First-principles data

chalcopyrite GaAgS2 (I-42d, no. 122); DFT-r2SCAN; volume per atom 21.5 Å³/atom; vs experiment: volume 21.30 Å³/atom (diffraction)
Zn4Cu7Ge (P-1, no. 2); r2SCAN+rVV10 (remark: 72% if the elements aren't told apart); fraction of the Wulff shape covered by the predominant {hkl} family 20 %
Ti2CO (R-3m, no. 166), (0001) face; DFT-r2SCAN; workfunction 4.64 eV
Na2HgO2 (I4/mmm), neutral O vacancy; DFT-r2SCAN; change in total supercell magnetisation on introducing a vacancy 0.00 Bohr magnetons